Simulation summary

At the r2SCAN+rVV10 level, Heusler Co2MnSi (Fm-3m) shows a formation energy per atom of -0.51 eV atom⁻¹. When it is measured, the formation enthalpy is -169 kJ/mol (at 298 K, by direct synthesis calorimetry).
At the r2SCAN+rVV10 level, AlZr2Se6 (P3m1) shows a formation energy per atom of -1.30 eV atom⁻¹.
At the r²SCAN level, BaPdSc2O6 (P63/mcm) shows a ρ of 4.48 g/cm³, an energy above the convex hull of competing phases of 53 meV atom⁻¹ and a cohesive energy per atom of 5.83 eV atom⁻¹.
According to r²SCAN, Gd2MoO5 (P42/m) has a volume per atom of 13.8 Å3/atom.
At the r²SCAN level, the NaRaP (30-31) surface (P-62m) (remark: perhaps lowered by a distortion) shows a surface energy per unit area of 0.60 J/m^2.
According to r2SCAN+rVV10, PbMgCd4O2(OH)6F4 (Pm) has a shear modulus G of 35 GPa and an E-modulus of 94 GPa.
At the r²SCAN level, TiMoSi2 (P4/mbm) shows a formation energy per atom of -0.56 eV atom⁻¹.
At the r2SCAN+U level, CaFe2O3 (Pmmn) shows a ρ of 4.80 g/cm³ and an energy above the convex hull of competing phases of 31 meV atom⁻¹.
At the r2SCAN+rVV10 level, Mg3Rh2Sb4 (P1) shows a ρ of 6.15 g/cm³, an energy above the convex hull of competing phases of 119 meV atom⁻¹, a cohesive energy per atom of 3.56 eV atom⁻¹ and a total DOS at the Fermi energy of 0.33 per eV per atom.
According to r²SCAN, AlTiN (P3m1) has a ρ of 4.04 g/cm³, an energy above the convex hull of competing phases of 76 meV atom⁻¹, a cohesive energy per atom of 5.69 eV atom⁻¹ and a total DOS at the Fermi energy of 0.27 per eV per atom.
According to r²SCAN, Cs4BiB3N6 (Im-3m) (remark: the magnetic order is undecided) has a maximum local moment m_max of 0.18 Bohr magnetons, a volume magnetization μ_0M of 0.08 T, an absolute DOS spin polarization at E_F of 100 % and a min(E_non-FM) − E_FM of 1 meV per magnetic atom.
According to r2SCAN, harmonic, LiSc3Ga2H4 (P4/mmm) has a lowest Γ-point optical phonon frequency (r2SCAN, negative if imaginary) of 107 cm-1, an ω_max(Γ) (r2SCAN, no LO-TO splitting) of 1241 cm-1, a lowest wavenumber of the cell-doubling phonons calculated with r2SCAN (negative if imaginary) of -32 cm-1, a softest unstable phonon frequency calculated with the r2SCAN functional (negative, or 0 if there is none) of -32 cm-1 and a r²SCAN maximum phonon frequency ω_max of 1293 cm-1.
According to r²SCAN, SrNbWTe5 (P-1) has a calculated energy band gap of 0.00 eV.
According to r2SCAN+rVV10, Y2ScNi2Bi5 (P-4m2) has a formation energy per atom of -0.64 eV atom⁻¹.
At the r2SCAN+rVV10 level, Al2GeSiTe6 (Cm) shows a volume per atom of 29.6 Å3/atom.
At the r²SCAN level, PtSiO4 (Cmcm) shows a ρ of 7.34 g/cm³, an energy above the convex hull of competing phases of 240 meV atom⁻¹ and a cohesive energy per atom of 5.20 eV atom⁻¹.